| Crystal | Symmetry | Theory | Remark | top zone-centre optical mode [cm-1] | experiment |
|---|---|---|---|---|---|
| AgC₃O₂N₄H₃ | P1̄ | r2SCAN+rVV10 | without LO-TO splitting | 3216 | - |
| Ba₃Mg₂Cu₂Sb₄ | P3̄m1 | r2SCAN+rVV10 | without LO-TO splitting | 258 | - |
| InS | C2/m | r2SCAN+rVV10 | without LO-TO splitting | 302 | InS (Pnnm): highest zone-centre phonon = 317.6 cm⁻¹ (single crystal, 300 K, Raman scattering) |
| Pb₂NdAl₃O₈ | Pn3̄m | r²SCAN | without LO-TO splitting | 974 | - |
| LaCrGe₃ | P6₃/mmc | r²SCAN | without LO-TO splitting | 275 | - |
| CuNiP₂O₇ | C2 | r2SCAN+U | without LO-TO splitting | 1169 | - |
| SnCl₂·2H₂O | P2₁/c | r2SCAN+rVV10 | without LO-TO splitting | 3631 | - |
| LiPrO₂ | P2₁/c | r²SCAN | without LO-TO splitting | 580 | - |